Compound; Space group; System; measured; Theory; Remark; Result
FeCoAl; No. 156; (01-12)-oriented surface; -; RPBE; -; RPBE molecular adsorption energy of N₂ -0.45 eV
δ-Ni₂Si; -; nickel self-interstitial; -; LDA; -; "binding energy of an extra nickel atom to the host lattice -2.92 eV; lattice volume expansion due to a single nickel interstitial 17.1 Å3; net cell magnetic moment change ΔM for one added Ni atom 0.00 μB"
La₄PS₃; No. 139; -; -; r2SCAN+rVV10; -; "crystallographic density D_x 5.49 g/cm^3; energy relative to competing phases 1 meV atom⁻¹; cohesive energy of the solid 6.05 eV per atom; N(E_F) 0.46 per eV per atom"
Cd₄TeS₃; No. 215; -; -; HSE06+D3; -; atomic volume 26.6 A^3/atom
Ba₈Cu₈O₁₉; No. 1; -; -; r2SCAN; -; computed bandgap energy 0.00 eV
Sb₂AsS₂; No. 12; interstitial cesium; -; the study of a defect (r2SCAN+rVV10, against HSE06's band edges); -; "formation energy of the defect with the Fermi level at mid-gap, under growth conditions that favour it 4.40 eV; formation energy of the interstitial with the Fermi level at midgap, referenced to the pure element 1.83 eV"
Cu2PSe3; Imm2; -; -; r2SCAN+rVV10; -; "modulus of rigidity (G) 28 GPa; modulus of elasticity 74 GPa"
pyrophanite (MnTiO3); R-3; -; -; r2SCANh; -; magnetic moment 0.00 μB per atom
scheelite-type AgTcO4; I41/a; -; volume 13.84 Å³/atom (100 K, diffraction); HSE06; -; atomic volume 14.6 A^3/atom
Ta2Sn; I4/mmm; (105) surface; -; r2SCAN; -; surface energy σ 1.94 J/m^2
Na₂GeS₃; No. 14; -; -; DD-r2SCANH with spin-orbit coupling; -; computed bandgap energy 4.64 eV
C40 CrSi2; P6222; -; band gap 0.3 eV (300 K); r2SCANh; -; computed bandgap energy 1.23 eV
InAl₃As₄; No. 215; -; -; r2SCAN with spin-orbit coupling; -; r²SCAN band gap including spin–orbit coupling 1.77 eV
CuCdGaS₃; No. 122; -; -; r2SCAN; -; "crystallographic density D_x 4.58 g/cm^3; energy relative to competing phases 24 meV atom⁻¹; cohesive energy of the solid 3.49 eV per atom"
MgAg4In; C2/m; -; -; r2SCAN; -; "crystallographic density D_x 8.68 g/cm^3; energy relative to competing phases 5 meV atom⁻¹; cohesive energy of the solid 2.70 eV per atom; N(E_F) 0.25 per eV per atom"
ZrMn₄Al₈; No. 139; -; -; r2SCAN; -; "crystallographic density D_x 4.51 g/cm^3; energy relative to competing phases 33 meV atom⁻¹; cohesive energy of the solid 3.99 eV per atom; N(E_F) 0.48 per eV per atom"
Zr₃AlN; No. 63; elements: metals; -; r2SCAN; -; minimum anti-site pair energy 3.31 eV
Co5Ni7; P4/mmm; -; -; r2SCAN; -; atomic volume 10.6 A^3/atom
Hf₃Be₂B₄; No. 12; -; -; r2SCAN; -; formation energy from the elements -0.80 eV per atom
monoclinic Gd₂W₃O₁₂; -; -; -; r2SCAN; -; "modulus of rigidity (G) 37 GPa; modulus of elasticity 96 GPa"
Li2NiSnO4; P2/m; -; -; HSE06; -; magnetic moment 0.00 μB per atom
Y₂SiO₅; No. 15; -; "Y2SiO5 (X2, C2/c): shear modulus 47 GPa (ceramic); Y2SiO5 (phase not stated): Young's modulus 123 GPa"; r2SCAN; -; "modulus of rigidity (G) 58 GPa; modulus of elasticity 152 GPa"
Zr₄PdCd; No. 123; (001)-oriented surface; -; r2SCAN; -; E_ads(H) from r2SCAN -0.893 eV
BaFeTeO₆; No. 149; -; -; r2SCAN+U; -; compression modulus 93 GPa
MnCrO₃(SeO₃); No. 4; -; -; r2SCAN+U+rVV10; -; formation energy from the elements -1.47 eV per atom
La₂Cu₂Ga; No. 71; (001)-oriented surface; -; r2SCAN; -; surface energy σ 0.91 J/m^2
Eu2Si; Pnma; (001) surface; -; r2SCAN; on (001), N next to Eu, H to Eu and Si; energy of dissociatively adsorbed NH₃ with adjacent fragments, using the r²SCAN functional -1.51 eV
Ga₄SnSb₂Te; No. 121; -; -; HSE06 with spin-orbit coupling where it matters, at 300 K; -; HSE06 hole DOS mass 0.47 m_0
K₂SbF₅; No. 63; -; -; r2SCAN; -; formation energy from the elements -2.83 eV per atom
Li₅YS₄; No. 10; -; -; r2SCAN; -; "crystallographic density D_x 2.40 g/cm^3; energy relative to competing phases 17 meV atom⁻¹; cohesive energy of the solid 4.12 eV per atom"
BaSc2S4; Pnma; (001) surface; -; r2SCAN; -; surface energy σ 0.73 J/m^2
U₂Ir₃Ga; No. 194; -; -; r2SCAN; -; formation energy from the elements -0.75 eV per atom